Q: What does r2SCAN give for L12 HfAl3 (Pm-3m)?
A: The calculated energy gap is 0.0 eV.
Experiment gives HfAl3 (I4/mmm) a band gap of 0 eV (metallic, no gap).

Task: estimate the r2SCAN+rVV10 result for Al1 O3 Sb1 (Pcca, No. 54).
Answer: volume 13 A^3/atom

Q: What does r2SCAN+D3 give for Br1 O1 Os1 (Pmmn, No. 59)?
A: The maximum atomic magnetic moment μ_max is 0.54 μB, the magnetization is 0.00 T, the spin polarization ratio at the Fermi energy (absolute value) is 0.0 % and the energy of the lowest non-ferromagnetic order relative to the ferromagnetic state is -2 meV per magnetic atom.

Task: estimate the PBE result for Os2 Si2 U1 (I4/mmm, No. 139).
Answer: formation energy -0.5 eV atom⁻¹

Q: What does r2SCAN give for B2 Fe2 Mn3 (C2/c, No. 15)?
A: The formation energy is -0.1 eV atom⁻¹.

Q: What does r2SCAN give for Ag1 P1 Se2 Y2 (P-3m1, No. 164)?
A: The formation energy is -1.5 eV atom⁻¹.

Task: estimate the r2SCAN result for Cu1 Fe1 Ge2 Nd1 (I-4m2, No. 119).
Answer: formation energy -0.5 eV atom⁻¹

Task: estimate the r2SCAN result for Al1 Mn1 Sc1 (Imma, No. 74).
Answer: maximum atomic magnetic moment μ_max 3.51 μB, magnetization 0.00 T, spin polarization ratio at the Fermi energy (absolute value) 0.0 % and energy of the lowest non-ferromagnetic order relative to the ferromagnetic state -41 meV per magnetic atom

Task: estimate the r2SCAN+U result for AgPdCrF6 (P2/m).
Answer: volume 14 A^3/atom

Q: What does r2SCAN give for rhombohedral BaCeO3?
A: The formation energy is -3.4 eV atom⁻¹.
When BaCeO3 (Pnma) is measured, the formation enthalpy is -1690 kJ/mol (298.15 K, solution calorimetry in HCl + KI).

Q: What does r2SCAN+U give for Ca4VO5 (C2/m)?
A: The volume is 13 A^3/atom.

Task: estimate the r2SCAN+U result for K3FeBrF5 (P4/m).
Answer: calculated energy gap 3.0 eV

Q: What does AFQMC on cohesion (against r2SCAN) give for Al1 H6 K3 (P21/c, No. 14)?
A: The AFQMC correction to E_coh is 0.00 eV atom⁻¹.

Q: What does r2SCAN give for Hf1 N2 Ta1 (P63/mmc, No. 194)?
A: The volume is 11 A^3/atom.

Q: What does r2SCAN give for Ga5O6 (P21/m)?
A: The ρ_calc is 5.55 g/cm^3, the cohesive energy is 4.62 eV atom⁻¹ and the D(EF) is 0.068 per eV per atom.

Task: estimate the r2SCAN+rVV10 result for Cs4 Fe4 O9 (P-3, No. 147).
Answer: magnetization M 0.0 Bohr magnetons per atom

Q: What does r2SCAN+rVV10 give for Br6 Cs2 Ti1 (Fm-3m, No. 225)?
A: The volume is 33 A^3/atom.

Q: What does r2SCAN give for Ag1 As1 Ba1 (P-6m2, No. 187)?
A: The formation energy is -0.9 eV atom⁻¹.

Task: estimate the the RPA on the volume (on PBEsol's orbitals) result for B2 C1 N1 Na1 (Pmma, No. 51).
Answer: V0 (RPA) 10.54 A^3/atom

Q: What does r2SCAN give for Li1 N3 Sn2 (Cmc21, No. 36)?
A: The ρ_calc is 5.62 g/cm^3 and the cohesive energy is 3.87 eV atom⁻¹.

Task: estimate the r2SCAN+U result for O4 V3 (Imma, No. 74).
Answer: ρ_calc 4.75 g/cm^3, decomposition energy (negative if stable) 24 meV/atom and D(EF) 0.34 per eV per atom

Task: estimate the r2SCAN result for Ca2 Hg1 Ir2 (Immm, No. 71).
Answer: calculated energy gap 0.0 eV

Task: estimate the r2SCAN result for Cr1 Se2 Tl1 (P63/mmc, No. 194).
Answer: formation energy -0.7 eV atom⁻¹

Q: What does r2SCAN give for Li1 N2 W1 (P63/mmc, No. 194) (NSP calculation)?
A: The formation energy is -0.7 eV atom⁻¹.

Task: estimate the r2SCAN+rVV10 result for S2 Te1 (C2, No. 5).
Answer: decomposition energy (negative if stable) 39 meV/atom

Task: estimate the r2SCAN result for Au4 Ir1 O4 (C2/m, No. 12).
Answer: formation energy 0.1 eV atom⁻¹

Q: What does rev-vdW-DF2 give for PdBrCl (P-1)?
A: The volume is 25 A^3/atom.

Q: What does HSE06 give for Al1 Li1 S2 (Pmc21, No. 26)?
A: The volume is 20 A^3/atom.

Q: What does r2SCAN+rVV10 give for Br3 Cr1 Na1 (P21/c, No. 14)?
A: The formation energy is -1.3 eV atom⁻¹.

Task: estimate the r2SCAN result for Cs1 Cu1 Se4 (P21, No. 4).
Answer: calculated energy gap 1.2 eV

Task: estimate the r2SCAN result for Al1 Fe1 Ni1 Ti1 (P4/nmm, No. 129).
Answer: formation energy -0.5 eV atom⁻¹

Q: What does r2SCAN give for F4 K1 Y1 (Cmcm, No. 63)?
A: The modulus of elasticity in shear is 18 GPa and the modulus of elasticity in tension is 45 GPa.